DFT results

1. MgCdZn2Te4 (Amm2, no. 38): PET-MAD-S 1.6 (machine-learned potential) cell volume per atom 31 Å³ per atom
2. Pb3Bi4 (P-43m, no. 215), at 2 GPa: SevenNet-0 (machine-learned potential) cell volume per atom 38 Å³ per atom
3. rock-salt NbC (Fm-3m): LDA cell volume per atom 11 Å³ per atom [measured: volume = 11.16 Å³/atom (diffraction)]
4. Ca2PbCl6 (P-31m, no. 162): PET-OMat-S+D3(BJ) (machine-learned potential) cell volume per atom 29 Å³ per atom
5. Au4CuIn4 (I-42m): GGA-PBEsol cell volume per atom 20 Å³ per atom
6. Rh4CuZnGa2 (I4mm, no. 107): PET-MAD-S 1.6 (machine-learned potential) cell volume per atom 13 Å³ per atom
7. CoPt7 (Fm-3m, no. 225), (001) plane strained biaxially by +1%: LDA cell volume per atom 14 Å³ per atom
8. Ta2Ru4CuNi (P4/mmm, no. 123): r²SCAN cell volume per atom 14 Å³ per atom
9. CaCo3CuB (P6/mmm), -1.5% biaxial strain in the (0001) plane: GGA-PBEsol cell volume per atom 12 Å³ per atom
10. FeBi2F8 (C2/m), +1% biaxial strain in the (001) plane: r²SCAN cell volume per atom 15 Å³ per atom
11. HfTiTe4 (P2/c, no. 13): rVV10 cell volume per atom 30 Å³ per atom
12. K2AlInSb2 (Cm, no. 8): LDA cell volume per atom 32 Å³ per atom